Calculated properties

We ran PBE+D3 on BaCu2S2 (space group I4/mmm) (+1% uniaxial strain along [100]) and found that its theoretical band gap is 0.3 eV. As measured, unstrained BaCu2S2 (α, Pnma) has a band gap of 2.3 eV.
We ran HSE06 hybrid DFT on ZnCdSe2 (zinc cadmium selenide) (space group P3m1) (biaxially strained by +2.4% in the (0001) plane) and found that its theoretical band gap is 1.7 eV. As measured, unstrained ZnCdSe2 (alloy, F-43m) has a band gap of 2.1 eV (experimental value quoted from Adachi's 2009 compilation).
When InPtAgGa intermetallic (space group F-43m) (in the MgPtAgGa lattice) is calculated with rev-vdW-DF2, the theoretical band gap is 0.0 eV.
We ran DFT (PBEsol) on rutile GeO2 (space group P42/mnm) (remark: doubtful) and found that its theoretical band gap is 1.4 eV. When it is measured, the band gap is 4.68 eV (rutile, 10 K, optical absorption).
When H4MgZnO4 (space group C2/m) is calculated with HSE06@PBE, the theoretical band gap is 5.0 eV.
We ran DFT (PBE) on MnCoF2Cl2 (space group Cmmm) (remark: doubtful: the gap is so narrow that the bands may be crossed or inverted) and found that its theoretical band gap is 0.0 eV.
When beta-Si3N4 is calculated with r²SCAN+rVV10, the theoretical band gap is 5.0 eV. Measurements on Si3N4 (amorphous) find a band gap of 5.0 eV (298 K).
When B2 NiAl (space group Pm-3m) (at 4 GPa) is calculated with rSCAN, the theoretical band gap is 0.0 eV. Experiment gives NiAl (CsCl structure, Pm-3m) at ambient pressure a band gap of 0 eV (metallic, no gap).
We ran GLLB-SC on SnGe2N4 (space group R3m) and found that its theoretical band gap is 1.9 eV.
When wurtzite BAs (space group P63mc) (-2.4% biaxial strain in the (0001) plane) is calculated with HSE06@PBE, the theoretical band gap is 1.6 eV. Experiment gives unstrained BAs (zincblende, F-43m) a band gap of 1.82 eV.
When PtNiSi2 (platinum nickel silicide) (space group Pmc2_1) (in the PtPdSi2 lattice) is calculated with LDA (VWN), the theoretical band gap is 0.0 eV.
We ran DFT (PBE) on Au2AgSb (space group P-6m2) and found that its theoretical band gap is 0.0 eV.